r²SCAN predicts that Ni-site Fe (Fe_Ni) (site 3 of 4) in Mo-Ni-Al compound MoNi9Al2 (P4/mmm) (substituted fraction x = 1/36) has a unit-cell parameter a of 3.568 angstrom, a lattice parameter c of 10.55 angstrom, a ⟨dNN⟩ (dopant site, 12-fold coordination) of 2.525 angstrom and an atomic volume change ΔΩ/Ω0 of 0.415 %. r²SCAN gives Ca3Mg2Ag (P4/mmm) a unit-cell parameter a of 3.824 angstrom and a lattice parameter c of 11.91 angstrom. r²SCAN predicts that ordered InP0.5As0.25Sb0.25 (P3m1) has a unit-cell parameter a of 4.314 angstrom and a lattice parameter c of 14.23 angstrom. r²SCAN gives Mo substituting for Al in NbRu2Al (Fm-3m) (1 in 8) a unit-cell parameter a of 6.165 angstrom, a ⟨dNN⟩ (dopant site, 8-fold coordination) of 2.691 angstrom and an atomic volume change ΔΩ/Ω0 of 0.420 %. PBEsol gives Ti-site Ba (Ba_Ti) in L12 TiPt3 (substituted fraction x = 1/8) a unit-cell parameter a of 3.941 angstrom, a ⟨dNN⟩ (dopant site, 12-fold coordination) of 2.925 angstrom and an atomic volume change ΔΩ/Ω0 of 3.212 %. r²SCAN predicts that Ni-site Co (Co_Ni) in Mg-Ni-In compound MgNi2In4 (R-3m) (substituted fraction x = 1/8) has a unit-cell parameter a of 4.312 angstrom, a lattice parameter c of 27.00 angstrom, a ⟨dNN⟩ (dopant site, 8-fold coordination) of 2.644 angstrom and an atomic volume change ΔΩ/Ω0 of 0.006 %. r²SCAN predicts that Re substituting for Ta (site 1 of 2) in BiTaO4 (P-1) (1 in 4) has a unit-cell parameter a of 5.591 angstrom, a b lattice parameter of 7.722 angstrom, a lattice parameter c of 7.732 angstrom, a ⟨dNN⟩ (dopant site, 6-fold coordination) of 1.951 angstrom and an atomic volume change ΔΩ/Ω0 of -0.768 %. PBEsol predicts that Te-site As (As_Te) (next to 1 V and 2 Zr) in a sheet of zirconium vanadium telluride ZrVTe4 (substituted fraction x = 1/24) (remark: doubtful) has a unit-cell parameter a of 3.695 angstrom, a b lattice parameter of 6.364 angstrom, a distance between the outermost atomic planes of 3.725 angstrom, a ⟨dNN⟩ (dopant site, 3-fold coordination) of 2.555 angstrom and an areal strain based on area per atom of -0.979 %. r²SCAN predicts that Hf substituting for Ni in LaNiO3 (R-3c) (12.5% Hf) has a unit-cell parameter a of 5.481 angstrom, a lattice parameter c of 13.23 angstrom, a ⟨dNN⟩ (dopant site, 6-fold coordination) of 2.036 angstrom and an atomic volume change ΔΩ/Ω0 of 3.233 %. PBEsol gives inverse Heusler Fe2NiGa a unit-cell parameter a of 5.668 angstrom. Experimentally, it has a = 5.796 Å (polycrystal, 298 K, X-ray diffraction). r²SCAN gives Mg-site Pb (Pb_Mg) (14-fold site) in magnesium lanthanum germanide Mg3La4Ge (P4/mmm) (substituted fraction x = 1/12) a unit-cell parameter a of 3.981 angstrom, a lattice parameter c of 15.24 angstrom, a ⟨dNN⟩ (dopant site, 14-fold coordination) of 3.701 angstrom and an atomic volume change ΔΩ/Ω0 of 0.052 %. r²SCAN predicts that the hafnium selenide Hf3Se4 (P-1) has a unit-cell parameter a of 3.625 angstrom, a b lattice parameter of 6.660 angstrom, a lattice parameter c of 7.336 angstrom, a theoretical density of 9.257 g/cc, a mean nearest-neighbour distance of 2.669 angstrom and a mean interatomic distance between hafnium and its 6 nearest neighbouring atoms of 2.723 angstrom.